{"formula": "In3GaN4", "sg": "P-43m", "case": "+2.4% equibiaxial strain in (110)", "xc": "DFT (PBEsol)", "mass per unit volume [g/cc]": 6.581, "mean nearest-neighbor separation [Å]": 2.060, "minimum first-shell distance around Ga [Å]": 1.986, "longest center-to-vertex distance in the Ga coordination polyhedron [Å]": 2.008, "ε⊥ (normal to the (110) plane) [%]": -1.657}
{"formula": "Ge3Si", "sg": "P-4m2", "case": "+1% uniaxial strain parallel to [001]", "xc": "GFN1-xTB (tight binding)", "lowest zone-center optical phonon frequency (negative if imaginary) [cm^-1]": 71.23}
{"formula": "PdNi2Si3", "sg": "P4mm", "xc": "DFT (PBE)", "electronic density of states near the Fermi level (within about 0.4 eV) [states/eV per atom]": 0.279}
{"formula": "Mn2AlSb", "sg": "P21", "xc": "MACE-MPA-0 (machine-learned potential)", "lowest zone-center optical phonon frequency (negative if imaginary) [cm^-1]": 92.40}
{"formula": "Cd2STe", "sg": "P3m1", "xc": "mBJ", "calculated direct band gap [eV]": 1.292}
{"formula": "Al", "xc": "DFT (PBEsol)", "cell parameter a [Å]": 4.013, "mass per unit volume [g/cc]": 2.773, "mean nearest-neighbor separation [Å]": 2.838, "lab value": "a = 4.05 Å (99.971% purity), density 2.7 g/cm³ (cubic, 293 K)"}
{"formula": "ZrTa8AlC6", "sg": "P-6m2", "xc": "MACE-MPA-0 (machine-learned potential)", "single-crystal elastic constant C44 [GPa]": 57.72}
{"formula": "SrSn2As2", "sg": "R-3m", "xc": "HSE06+D3(BJ)", "remark": "doubtful: the step to a band edge, which was taken from another method's bands, may not hold here", "calculated Eg [eV]": 0.00}
{"formula": "Sn6GeSi9", "sg": "R3m", "case": "-1% uniaxial strain parallel to [11-20]", "xc": "PET-MAD-S 1.6 (machine-learned potential)", "average volume per atom [Å³/atom]": 25.4}
{"formula": "NiSBr", "case": "atomically thin sheet", "xc": "PW91", "electronic density of states near the Fermi level (within about 0.2 eV) [states/eV per atom]": 0.630}
{"formula": "Cd2Ga2O5", "sg": "P-3m1", "case": "at 2 gigapascals", "xc": "DFT (LDA)", "calculated Eg [eV]": 0.74}
{"formula": "Sn3C2Ge", "sg": "P63mc", "xc": "DFT (r2SCAN)", "formation energy [eV atom⁻¹]": 0.72}
{"formula": "InB3N4", "sg": "Pmm2", "xc": "PBE+D3(BJ)", "electronic density of states near the Fermi level (within about 0.2 eV) [states/eV per atom]": 0.122}
{"formula": "AlAg", "sg": "P4/mmm", "xc": "DFT (PBE)", "cell parameter a [Å]": 2.871, "c lattice constant [Å]": 12.43, "mass per unit volume [g/cc]": 6.557, "mean nearest-neighbor separation [Å]": 2.836, "shortest interatomic distance involving Ag [Å]": 2.819}
{"formula": "WSiC2", "sg": "P3m1", "case": "P3m1 site ordering, fraction of unlike pairs = 12%", "xc": "DFT (PBEsol)", "average volume per atom [Å³/atom]": 11.5}
{"formula": "CuPTe2", "sg": "P-4m2", "xc": "SevenNet-0 (machine-learned potential)", "formation energy [eV atom⁻¹]": 0.07}
{"formula": "SrAl2SnO6", "sg": "I-42m", "xc": "DFT (LDA)", "formation energy [eV atom⁻¹]": -2.85}
{"formula": "Ba3GaPO7", "sg": "P63mc", "xc": "DFT (PBE)", "CBM effective mass [m₀]": 0.50}
{"formula": "NiAuIn2", "sg": "P2/m", "case": "+1.5% biaxial strain parallel to (100), zero out-of-plane strain", "xc": "DFT (PBE)", "electronic density of states near the Fermi level (within about 0.4 eV) [states/eV per atom]": 0.396, "half-trace of the in-plane stress tensor (compression negative) [GPa]": 2.612}
{"formula": "TaWSe4", "sg": "P-3m1", "xc": "rSCAN", "electronic density of states near the Fermi level (within about 0.4 eV) [states/eV per atom]": 0.328}
{"formula": "ZrTe2", "case": "atomically thin sheet, -0.5% uniaxial strain along the shortest lattice vector", "xc": "MS2", "E_vac − EF [eV]": 4.99}
{"formula": "Sr2AuCrO4", "sg": "P4/mmm", "xc": "PET-OMat-S (machine-learned potential)", "remark": "not the ground state", "average volume per atom [Å³/atom]": 15.1}
{"formula": "ZnO", "case": "+1.5% biaxial strain parallel to (0001), zero out-of-plane strain", "xc": "DFT (PBE)", "calculated direct band gap [eV]": 0.690, "lab value": "unstrained ZnO (P63mc): band gap 3.37 eV (300 K)"}
{"formula": "Ru5Rh3", "sg": "Im-3m", "xc": "r2SCAN+rVV10", "remark": "doubtful", "average volume per atom [Å³/atom]": 14.3}
{"formula": "Fe2NiB3", "sg": "Cmcm", "case": "-4.5% equibiaxial strain in (001)", "xc": "DFT (r2SCAN)", "electronic density of states near the Fermi level (within about 0.4 eV) [states/eV per atom]": 0.381, "electron spin polarization in an energy window around EF [%]": -7.46, "maximum local spin moment [Bohr magnetons]": 0.841}
{"formula": "ZrMoN2", "sg": "P-6m2", "xc": "PW91", "electronic density of states near the Fermi level (within about 0.2 eV) [states/eV per atom]": 0.398, "mean magnitude of the group velocity on the Fermi surface [10⁵ m/s]": 4.396}
{"formula": "MgHg3O4", "sg": "Pm", "xc": "DFT (PBEsol)", "mass per unit volume [g/cc]": 8.962, "mean nearest-neighbor separation [Å]": 2.115, "cell parameter a [Å]": 5.850, "lattice parameter b [Å]": 3.501, "c lattice constant [Å]": 6.243, "conventional-cell β [deg]": 90.32}
{"formula": "vacancy-ordered double perovskite Cs2SnCl6", "case": "+1.5% biaxial strain parallel to (001), zero out-of-plane strain", "xc": "HSE06@PBE", "calculated direct band gap [eV]": 4.059, "lab value": "unstrained Cs2SnCl6 (vacancy-ordered double perovskite, Fm-3m): band gap 3.9 eV"}
{"formula": "FeSe", "sg": "P4/nmm", "xc": "rev-vdW-DF2", "remark": "doubtful", "electronic density of states near the Fermi level (within about 0.2 eV) [states/eV per atom]": 0.752, "mean magnitude of the group velocity on the Fermi surface [10⁵ m/s]": 2.446, "isotropically averaged Drude plasma energy [eV]": 2.808, "ωp (basal plane) [eV]": 3.398, "free-carrier plasma energy in the c direction [eV]": 0.754, "(ρλ)_avg over directions [10⁻¹⁶ Ω m²]": 17.63, "lab value": "FeSe (P4/nmm): plasma energy 1.36 eV (roughly, in the basal plane, from two Drude terms together, at 8 and 300 K, by infrared and optical reflectance, on a film), plasma energy 1.36 eV (film, in the basal plane, 300 K, infrared conductivity)"}
{"formula": "W3MoSe6Te2", "sg": "Pmm2", "case": "+1.8% shear, axes [010] and [001]", "xc": "PBE0", "calculated direct band gap [eV]": 2.119}
{"formula": "MnGa2S4", "sg": "I-4", "case": "spins alternating (001) planes", "xc": "DFT (PBE)", "net magnetic moment μ [μB per atom]": 0.00}
{"formula": "B2Al4AsPSb4", "sg": "P3m1", "xc": "PET-OMAD-S+D3(BJ) (machine-learned potential)", "formation energy [eV atom⁻¹]": 0.09}